Crystal & Symmetry & Case & Method & Result & lab value \\
\hline
Hf3TiZn4 & Im-3m & - & SevenNet-l3i5 (machine-learned potential) & Debye temperature from elastic constants 218.1 K & - \\
K2AuCoO4 & Pm & - & DFT-PBEsol & average K-site bond length (6 nearest neighbors) 2.778 angstrom & - \\
HgSc2SeTe3 & P1 & - & PET-OMat-S (machine-learned potential) & volume 36 Å^3/atom & - \\
AuBPAs & Pmm2 & - & rev-vdW-DF2 & computed band-gap energy 0.0 eV & - \\
GeSb2S2Te2 & R3m & - & DFT-HSE06 & computed smallest valence-to-conduction band gap at the same k-point 0.149 eV & - \\
PtTe2 (platinum ditelluride) & P-3m1 & -0.8% biaxial strain in the (0001) plane & rev-vdW-DF2 & volume 26 Å^3/atom & unstrained PtTe2 (P-3m1): volume 24.43 Å³/atom (diffraction) \\
Al5P2As2Sb & Imm2 & - & DFT-HSE06 & computed smallest valence-to-conduction band gap at the same k-point 1.686 eV & - \\
SnGe & P3m1 & +1.5% biaxial strain in the (11-20) plane & MACE-MPA-0+D3(BJ) (machine-learned potential) & volume 28 Å^3/atom & - \\
HgSc4As4S & R3m & - & MACE-MPA-0 (machine-learned potential) & volume 29 Å^3/atom & - \\
ZrGe2 (zirconium digermanide) & Cmcm & - & LAK & computed band-gap energy 0.0 eV & band gap 0 eV (oC12 (ZrSi2), a metal, no gap) \\
CaPtAs & P-6m2 & on the lattice of LaPtAs & WC & average DOS within approximately ±0.2 eV of the Fermi level 0.482 states/eV per atom; average Fermi velocity 5.825 10⁵ m/s & - \\
SnSi3 & R-3m & -1.5% biaxial strain in the (0001) plane & DFT-r2SCAN & computed smallest valence-to-conduction band gap at the same k-point 0.729 eV & - \\